Calculations on B6Sr (Pm-3m) with r²SCAN yield a binding energy per atom relative to free atoms of 6.07 eV per atom.
With LDA, we obtain for antifluorite Mg2Pb a c33 of 73.2 GPa, a c44 of 31.1 GPa and a c66 of 31.1 GPa. In experiments on it, the C44 is 30.9 GPa.
With GGA-PBE, we obtain for inverse spinel CoGa2O4 (Imma) a V/N of 10.6 Å^3/atom.
Calculations on diopside (CaMgO6Si2) (C2/c) with revPBE+D3 yield a compression modulus of 112 GPa. Measurements on it find a bulk modulus of 113 GPa (diopside, single crystal, isothermal, static compression).
Calculations on Ca2CuO3 (Immm) with HSE (remark: in its own antiferromagnetic order) yield a total magnetic moment per atom of 0.00 μ_B/atom.
With LAK, we obtain for B6Nd (Pm-3m) a c33 of 482 GPa, a c44 of 73.2 GPa and a c66 of 73.2 GPa. When it is measured, the C44 is 59 GPa (single crystal, 200 K, ultrasonic).
Calculations on AlRe2 (I4/mmm) with r2SCAN+rVV10, corrected for spin-orbit coupling yield a formation enthalpy of -0.25 eV per atom.
Calculations on Te2W (Pmn2_1) with HSE06+D3 (remark: without LO-TO splitting) yield a maximum zone-center phonon frequency (no LO-TO splitting) of 254 1/cm.
Calculations on LuSi (Cmcm) with PET-OMat (a learned potential that was trained on PBE), at its own relaxed structure and not DFT's yield a V/N of 20.3 Å^3/atom.
Calculations on Fe2As (P4/nmm) with rVV10 yield a formation enthalpy of 0.03 eV per atom.
Calculations on Al2O4Zn spinel with B3LYP yield an ε_∞ of 3.13.
Calculations on NaCl-type BaS with vdW-DF3-opt2 yield an isotropic modulus of rigidity of 26.1 GPa, an E (polycrystalline average) of 66.0 GPa, an aggregate Poisson's ratio of 0.262, a c11 of 106 GPa, a c12 of 16.3 GPa and a c13 of 16.3 GPa.
With r2SCANh, we obtain for C2Ca (I4/mmm) a V/N of 15.9 Å^3/atom. When C2Ca (P-1) is measured, the volume is 16.32 Å³/atom (diffraction).
Calculations on layered LiO2V (R-3m) with BEEF-vdW yield a V/N of 9.0 Å^3/atom.
Calculations on C15 LaPt2 (Fd-3m) with PET-OMat (a learned potential that was trained on PBE), at its own relaxed structure and not DFT's yield a formation enthalpy of -1.08 eV per atom.
Calculations on kesterite-type Cu2S4SnZn with B3LYP yield a computed min. direct gap of 1.53 eV.
Calculations on FeSO4 (Pnma) with vdW-DF-cx (remark: in its own antiferromagnetic order) yield a total magnetic moment per atom of 0.00 μ_B/atom.
With HSE, we obtain for delafossite CuGaO2 a computed VBM–CBM gap of 2.43 eV. In the lab, it shows a band gap of 2.55 eV (powder, optical absorption).
Calculations on EuGeS4Zn (Fddd) with PBE+D3 yield a lattice constant a of 12.101 angstrom, a unit-cell parameter b of 20.121 angstrom and a c of 20.103 angstrom. Experiment gives EuGeS4Zn (Fddd) a = 12.234, b = 20.398, c = 20.682 Å (296 K, diffraction, on the paper's own axes).
Calculations on GaS9SbSm4 (Aea2) with HSEsol (remark: 4f levels left out) yield a computed VBM–CBM gap of 2.99 eV. Experiment gives it a band gap of 2.23 eV (orthorhombic).
With revPBE+D3, we obtain for O8Te3Zr (Ia-3) (remark: of the electrons alone, at long wavelengths) a refractive index n of 2.25 and a birefringence of 0.000.
Calculations on stibnite (S3Sb2) with MS2 yield a V/N of 25.1 Å^3/atom. Experiment gives it a volume of 24.33 Å³/atom (225 K, diffraction).
Calculations on La10OSe14 (I41/acd) with MS2 yield a computed VBM–CBM gap of 1.79 eV.
Calculations on Bi3(TeO6)(BO3) (P63) (on the r2SCAN structure) with r2SCANh yield a computed min. direct gap of 4.11 eV.
Calculations on rock-salt CaO with r2SCAN+rVV10 yield a c33 of 242 GPa, a c44 of 79.3 GPa and a c66 of 79.3 GPa. Experiment gives it a C44 of 80.6 GPa (298 K, quoted from Dragoo and Spain).
Calculations on L12 Al3Sc with PBE0 yield a V/N of 17.1 Å^3/atom.
Calculations on rhombohedral Br6Cs4Pb with LDA (remark: without LO-TO splitting) yield a maximum zone-center phonon frequency (no LO-TO splitting) of 129 1/cm. When Br6Cs4Pb (R-3c) is measured, the highest zone-centre phonon is 126 cm⁻¹ (film, Raman spectroscopy).
Calculations on O6Sr2TaY (P2_1/c) with revPBE yield an ε_∞ of 4.32.
Calculations on fersmite (CaNb2O6) with BLYP yield a formation enthalpy of -3.04 eV per atom. Measurements on it find a formation enthalpy of -3.0807 eV/atom (298 K).
With MS2, we obtain for diaoyudaoite (Al11NaO17) an isotropic modulus of rigidity of 74.6 GPa, an E (polycrystalline average) of 195 GPa, an aggregate Poisson's ratio of 0.303, a c11 of 342 GPa, a c12 of 133 GPa and a c13 of 70.4 GPa. Experimentally, it has a Young's modulus of 210 GPa (β-Al2O3), a Poisson's ratio of 0.25 (beta alumina, ceramic, nominal composition), a C11 of 351 GPa (beta alumina, single crystal, optical interferometry) and a C12 of 143 GPa (beta alumina, single crystal, inelastic neutron scattering).
With HISS, we obtain for elpasolite BiCl6Cs2Na (on the r2SCAN+rVV10 structure) a computed min. direct gap of 5.30 eV.
Calculations on Ga2MgS4 (C2/c) with revPBE+D3 (remark: of the electrons alone, at long wavelengths) yield a refractive index n of 2.41 and a birefringence of 0.0570.